Calculated properties

HSE06 hybrid DFT predicts that tetragonal Ag₁₆B₈In₇S₃₂Y (space group I4̄) has an atomic volume of 20.4 Å^3/atom. r2SCAN+U gives tetragonal K₂NiO₂ (space group I4/mmm) an atomic volume of 19.7 Å^3/atom. Experiment gives it a volume of 20.06 Å³/atom (diffraction). r2SCAN meta-GGA gives tetragonal Mo₂O₆V(1 0 1) surface (space group P4₂/mnm) a surface energy per unit area of 1.27 J/m2. r2SCAN meta-GGA gives monoclinic NNi₂Zr₆(1 0 1̄) surface (space group C2/m) (no spin) a WF of 3.68 eV. r2SCAN+rVV10 predicts that orthorhombic Co₃Pd₅ (space group Cmmm) has a formation energy of 0.03 eV atom⁻¹. r2SCAN meta-GGA predicts that β-Au₇Ga₂ has an atomic volume of 17.2 Å^3/atom. When it is measured, the volume is 16.75 Å³/atom (diffraction). r2SCAN+rVV10 predicts that rhombohedral LiO₃Sb(112̄0) surface (space group R3c) has a VBM depth below vacuum of 7.59 eV. r2SCAN+rVV10 gives Sr8As5Cl (space group I-4) a bulk modulus K of 38 GPa.